First-principles data

We ran r²SCAN+rVV10 on SnHfSr2O6 (P4/mmm) and found that its cell volume per atom is 13.6 Å³/atom.
We ran r2SCAN on Ru11Rh (Amm2) (-1.2% biaxial strain in the (010) plane) and found that its longest Rh–neighbour distance in the first coordination sphere is 2.724 angstrom and its ε_zz (z normal to the (010) plane) is 0.803 %.
When Bi3Te2Se (P3m1) (-4.5% uniaxial strain along [1-100]) is calculated with PET-OMAD-S+D3(BJ) (machine-learned potential), the ΔE vs. the undeformed cell is 5.583 meV/atom and the σ_uniaxial (tensile > 0) is -1.200 GPa.
When TaYO4 (P-4m2) is calculated with PBEsol, the a-axis lattice constant is 3.556 angstrom, the c is 5.335 angstrom, the ρ_calc is 8.217 g/cm^3, the mean nearest-neighbor separation is 2.097 angstrom and the shortest interatomic distance involving Ta is 2.022 angstrom. Measurements on TaYO4 (phase not stated) find a density of 7.5 g/cm³ (Nb-activated phosphor).
When Mo2HfC2Si (P3m1) (on the lattice of HfTa2C2Si) is calculated with LDA+SOC, the D(E) averaged from about 0.2 eV below to about 0.2 eV above E_F is 0.830 states/eV per atom.
When Ga2CdS2Se2 (C2) (on the lattice of ZnGa2S2Se2) is calculated with PBEsol, the mean nearest-neighbor separation is 2.336 angstrom and the average distance from the Cd site to its 4 nearest neighbors is 2.534 angstrom.
When Y2Se2Te (I-4m2) is calculated with PBE0@PBE, the computed energy gap is 2.09 eV.
We ran MACE-MPA-0 (machine-learned potential) on Mg2SiMoO7 (Cm) (remark: without LO-TO splitting) and found that its highest Γ-point phonon frequency is 931 cm-1.
We ran WC on ordered CdS0.5Se0.5 (Cm) and found that its relative energy taking the Cm atomic ordering with 44% unlike-species pairs as zero is 1.337 meV/atom.
When InAg2 (Pmm2) is calculated with PBE, the cell volume per atom is 20.2 Å³/atom.
We ran PBE on PtSi5C5Sn (P3m1) (remark: doubtful: the gap is so narrow that the bands may be crossed or inverted) and found that its computed E_g (direct) is 0.199 eV.
We ran HSEsol on Ni3SO6 (R3) (on the lattice of Ni3SeO6) and found that its net magnetic moment μ is 0.60 Bohr magnetons per atom.
When ordered PdNi3Ge0.5Si3.5 (Pm) is calculated with LDA, the D(E) averaged from about 0.4 eV below to about 0.4 eV above E_F is 0.288 states/eV per atom.
When LiMn2Te4 (Fd-3m) (no spin) is calculated with LDA (remark: doubtful: it includes the strain energy of another functional's geometry), the energy difference ΔE with respect to the ferromagnetically initialised state is 389.0 meV per Mn atom.
We ran r2SCAN on half-Heusler PdScSb and found that its B_0 is 108 GPa.
We ran PBEsol on WSiC2 (P3m1) (-0.5% biaxial strain in the (0001) plane) and found that its cell volume per atom is 11.4 Å³/atom.
When AlGaO3 (R32) (+1.5% biaxial strain in the (0001) plane, other dimensions held) is calculated with HSE06@PBE, the computed E_g (direct) is 5.519 eV. When AlGaO3 (alloy, R-3c) is measured, the band gap is 6.45 eV (film, XPS energy-loss onset).
We ran PBEsol on ScAlN2 (P4/mmm) and found that its c33 is 404.9 GPa, its c44 is 201.4 GPa, its Poisson's ratio ν_H in the Hill approximation is 0.190, its longitudinal acoustic velocity (polycrystalline average) is 10.55 km/s, its transverse wave speed c_T in a polycrystalline solid is 6.528 km/s and its Θ_D (elastic) is 996.5 K.
We ran r2SCAN on tetragonal HfO2 (+3% biaxial strain in the (001) plane) and found that its m_e* is 0.73 m0.
When a sheet of CdSe is calculated with HSE06, the computed E_g (direct) is 2.354 eV.
When beta-LiPb (Pm-3m) (-3.6% uniaxial strain along [110]) is calculated with PBEsol, the cell volume per atom is 21.2 Å³/atom. When unstrained LiPb (Pm-3m) is measured, the volume is 21.84 Å³/atom (diffraction).
We ran PET-OMat-S (machine-learned potential) on BiSrBa (Imm2) (-1.2% biaxial strain in the (100) plane) and found that its ΔE vs. the undeformed cell is 2.162 meV/atom and its half-trace of the in-plane stress tensor (compression negative) is -0.688 GPa.
When SnCSi2S8 (P3m1) is calculated with PBEsol, the ρ_calc is 1.478 g/cm^3, the mean nearest-neighbor separation is 2.002 angstrom, the a-axis lattice constant is 6.654 angstrom, the c is 12.99 angstrom and the average distance from the S site to its first coordination shell is 2.015 angstrom.
When Ge3SiO8 (Cmmm) (+1.5% biaxial strain in the (100) plane) is calculated with PBE, the total (electronic + ionic) dielectric constant is 16.2.